First-principles data

Formula & Symmetry & System & Functional & Remark & Result & lab value \\
\hline
Sr$_2$Ag$_5$Zn$_5$ & P6mm & +0.5% (0001) biaxial strain & DFT (PBE) & - & cell volume per atom 20.9 Å³/atom & - \\
wurtzite CdO & - & +3% (11$\bar{2}$0) biaxial strain & DFT-LDA & - & calculated band gap 0.00 eV & unstrained CdO (Fm-3m): optical gap = 2.1 eV (mostly optical values, may exceed electronic gap) \\
InGa$_2$SbAs$_2$ & P3m1 & - & PET-OMAD-S (machine-learned potential) & - & cell volume per atom 26.5 Å³/atom & - \\
orthorhombic BaTiO$_3$ & - & +2% uniaxial deformation along [010] & AM05 & - & cell volume per atom 13.2 Å³/atom & unstrained BaTiO3 (Amm2): volume = 12.85 Å³/atom (diffraction) \\
Mg2Cd4S3Se3 & P3m1 & at 4 GPa & DFT (r2SCAN) & - & direction-averaged hole mass m$_h$ (harmonic mean) 0.464 m0 & - \\
MgMn$_6$Ga$_3$As$_3$ & P$\bar{6}$m2 & +2.4% (0001) biaxial strain & DFT (PBEsol) & - & total magnetic moment per atom 1.00 μB/atom & - \\
Zr$_2$NTe & Pmm2 & - & RPBE & - & DOS near E$_F$ (about ±0.2 eV) 0.591 states/eV per atom & - \\
SrMg2Tl & P4/mmm & - & DFT (PBEsol) & - & DOS near E$_F$ (about ±0.2 eV) 0.544 states/eV per atom; average band velocity magnitude at E$_F$ 6.395 10⁵ m/s & - \\
SrHfO$_3$ & P4/mbm & - & SevenNet-0 (machine-learned potential) & - & formation energy -3.42 eV/atom & SrHfO3 (monoclinic): formation enthalpy = -1783.6 kJ/mol (298 K) \\
Sr$_2$HfZrO$_6$ & Pmna & - & DFT (PBE) & doubtful & direction-averaged hole mass m$_h$ (harmonic mean) 2.201 m0 & - \\
tetragonal La$_2$CoO$_4$ & I4/mmm & +1% (110) biaxial strain & DFT (PBE) & - & ε$_⊥$ (normal to the (110) plane) -1.025 % & - \\
Hf6S10TeSe & - & sheet & hybrid DFT (HSE06) & - & calculated band gap 1.39 eV & - \\
Ge$_2$As$_2$STe$_4$ & Cm & - & PET-OMAD-S (machine-learned potential) & - & formation energy -0.03 eV/atom & - \\
MnCuB$_8$ & C2/m & at 3 GPa & DFT (PBEsol) & - & longest Cu bond length in the first coordination shell 2.328 Å; (V − V$_0$)/V$_0$ -1.320 % & - \\
MoVS$_4$ & P$\bar{6}$m2 & same cell size and shape as MoVSe$_4$ & DFT (PBE) & - & total magnetic moment per atom 0.15 μB/atom & - \\
GaAl$_3$N$_4$ & Pm & -2% (010) biaxial strain & DFT (r2SCAN) & - & static dielectric constant ε$_0$ 8.3 & - \\
rock-salt TiN & Fm-3m & +1% uniaxial strain along [111] & MEAM (force field) & - & cell volume per atom 9.6 Å³/atom & unstrained TiN (Fm-3m): volume = 9.49 Å³/atom (diffraction) \\
TiTaRu2 & Fm-3m & at 3 GPa & revPBE & - & minimum optical phonon frequency ω$_{min}$ at the Γ point (imaginary modes negative) 165.9 cm⁻¹ & - \\
cubic HfO2 & Fm-3m & at 8 GPa & DFT (PBE) & without LO-TO splitting & highest optical phonon frequency at Γ 598 cm⁻¹ & HfO2 (monoclinic, P21/c) at ambient pressure: highest zone-centre phonon = 774 cm⁻¹ (highest Raman-active mode, Raman spectroscopy) \\
Hg$_3$SeTe$_2$ & P3m1 & same cell size and shape as Cd$_3$SeTe$_2$ & Stillinger-Weber (force field) & - & bulk elastic modulus 45 GPa & - \\
SrPbZr$_2$O$_6$ & Pmm2 & -2.4% uniaxial deformation along [010] & HSE06@PBE & doubtful: the step to a band edge, which was taken from another method's bands, may not hold here & calculated minimum direct energy gap 4.983 eV & - \\
Si$_2$GeN$_4$ & P2$_1$/m & +2% uniaxial deformation along [100] & HSE06@PBE & - & calculated band gap 5.36 eV & - \\
In$_3$As$_2$Sb & I$\bar{4}$m2 & - & PET-OMAD-S (machine-learned potential) & - & formation energy -0.14 eV/atom & - \\
SnCSi$_6$ & R3m & - & DFT (PBE) & without LO-TO splitting & highest optical phonon frequency at Γ 544 cm⁻¹ & - \\